Calculated properties

DFT-PBEsol run on NiCoSn4 in I422, No. 97 finished: D(E) averaged from about 0.2 eV below to about 0.2 eV above EF = 0.454 states/eV per atom
MGGAC run on TiNi6Al in Pmm2, on the lattice of TiCu6Al finished: D(E) averaged from about 0.2 eV below to about 0.2 eV above EF = 0.931 states/eV per atom
DFT-PBEsol run on TlRbSn2O3 in R-3m finished: strong-absorption onset (α = 10 μm⁻¹) = 1.651 eV, R(589 nm) = 27.85 %, real refractive index (589 nm) = 2.791, extinction coefficient k at 589 nm = 1.050, real refractive index (193 nm) = 1.579, extinction coefficient k at 193 nm = 1.206
rVV10 run on Mn2GeBr6 in C2/m finished: ΔHf = -0.96 eV per atom
DFT-r2SCAN run on V6Ga2C in P4/mmm, No. 123 finished: volume per atom = 12.7 Å³ per atom
rev-vdW-DF2 run on Zr2VS4Te2 in Cm, No. 8, sheared by +4.5% between the [010] and [001] axes finished: D(E) averaged from about 0.2 eV below to about 0.2 eV above EF = 0.492 states/eV per atom, degree of spin polarisation around EF = 72.26 %, highest spin magnetic moment among all atomic sites = 1.160 μ_B, strain energy = 4.394 meV atom⁻¹, shear stress = 1.274 GPa
DFT-HSE06 run on SnZn3 in Pm-3m, No. 221 finished: D(E) averaged from about 0.2 eV below to about 0.2 eV above EF = 0.339 states/eV per atom
MACE-MPA-0 (machine-learned potential) run on Ni4CuIn in F-43m, No. 216 finished: ΔHf = 0.03 eV per atom
PET-MAD-S 1.6+D3(BJ) (machine-learned potential) run on In3Al2N2As3 in Imm2 finished: lowest zone-center optical phonon frequency (negative if imaginary) = 42.70 cm⁻¹
SCAN run on yttrium monotelluride in P-6m2, No. 187 finished: volume per atom = 29.5 Å³ per atom [observed: YTe (Fm-3m): volume 28.30 Å³/atom (diffraction)]
DFT-r2SCAN run on Zr2Nb2CN3 in Imm2, No. 44 finished: D(E) averaged from about 0.2 eV below to about 0.2 eV above EF = 0.461 states/eV per atom
DFT-PBEsol run on FeNi5 in Pmmm, No. 47, sheared by +1.12% between the [001] and [010] axes finished: average nearest-neighbor distance ⟨dNN⟩ = 2.447 Å, minimum distance from Fe to its nearest neighbors = 2.452 Å, first-shell Fe bond distance (max.) = 2.471 Å
DFT-PBEsol run on Ag3CuRu2 in Amm2, -0.75% biaxial strain in the (001) plane finished: D(E) averaged from about 0.2 eV below to about 0.2 eV above EF = 1.159 states/eV per atom, highest spin magnetic moment among all atomic sites = 0.000 μ_B, strain energy = 1.584 meV atom⁻¹, half-trace of the in-plane stress tensor (compression negative) = -2.123 GPa
PBEsol+DMFT run on ordered HgMnSe0.5Te1.5 in P3m1, No. 156 finished: calculated band gap = 0.31 eV
DFT-r2SCAN run on Mo8Co in I4/mmm, No. 139 finished: degree of spin polarisation around EF = 8.05 %
TASK run on LiScHf2O6 in R3, No. 146 finished: electron effective mass = 1.90 m0
EV93 run on chalcopyrite ZnGeAs2 in I-42d, at 2 GPa finished: calculated band gap = 0.79 eV [observed: ZnGeAs2 (chalcopyrite, I-42d) at ambient pressure: band gap 1.15 eV (at Γ)]
DFT-PBEsol run on RbRhS2 in R3m finished: electron effective mass = 0.42 m0
DFT-r2SCAN run on Ga4TiO8 in C2/m, +4.5% shear strain between [001] and [010] finished: median optical excitation energy = 8.461 eV, strain energy = 6.004 meV atom⁻¹, shear stress = 3.750 GPa
HSE12s run on LuNiGa5 in P4/mmm, +4.5% biaxial strain in the (001) plane finished: calculated band gap = 0.00 eV
r2SCANh run on hafnium germanate in Cmmm, No. 65, biaxially strained by -1.2% in the (100) plane finished: calculated band gap = 3.25 eV
rVV10 run on C10H14O4Pt in P-1, No. 2, biaxially strained by +0.5% in the (001) plane finished: volume per atom = 9.2 Å³ per atom [observed: unstrained C10H14O4Pt (P-1): volume 9.54 Å³/atom (200 K, diffraction)]
DFT-PBEsol run on MnPd2Ag in P4/mmm, at 16 GPa finished: volume per atom = 13.7 Å³ per atom
MACE-MPA-0 (machine-learned potential) run on GaBP2 in P-4m2, No. 115 finished: elastic stiffness c44 = 68.06 GPa, Poisson's ratio from the Hill-averaged bulk and shear moduli = 0.278, calculated Vickers hardness (empirical relation) = 7.591 GPa, speed of sound (longitudinal, polycrystalline) = 6.559 km/s, polycrystalline shear wave velocity = 3.638 km/s, θD from elastic constants = 483.1 K
DFT-HSE06 run on RbKSrCr2O8 in R3m, No. 160, biaxially strained by +3% in the (0001) plane finished: calculated band gap = 4.49 eV
rev-vdW-DF2 run on selenium in C2/c, No. 15 finished: volume per atom = 29.1 Å³ per atom [observed: Se (P21/c): volume 30.28 Å³/atom (diffraction)]
DFT-r2SCAN run on Zr3Mn2Pd in P4/mmm, No. 123 finished: volume per atom = 16.9 Å³ per atom
HSE06+D3 run on C8H8O2Te2 in P-1, No. 2, biaxially strained by +1% in the (001) plane finished: calculated smallest valence-to-conduction band gap at the same k-point = 1.302 eV
DFT-r2SCAN run on Rh5Cu in P-3m1, No. 164 (remark: doubtful: it includes the strain energy of another functional's geometry) finished: ΔHf = 0.03 eV per atom
DFT-HSE06 run on Cd3Zn4SSe6 in Cm, +0.75% uniaxial strain along [010] finished: volume per atom = 25.0 Å³ per atom
DFT-PBEsol run on Pd3Ni7 in C2/m finished: magnetization M = 0.57 μB per atom
PBEsol+DMFT run on FeZn13 in C2/m, -1.2% biaxial strain in the (001) plane finished: largest long-lived d-shell local moment in the paramagnetic state = 0.305 μ_B, largest instantaneous d-shell magnetic moment = 1.634 μ_B, quasiparticle mass enhancement 1/Z = 1.221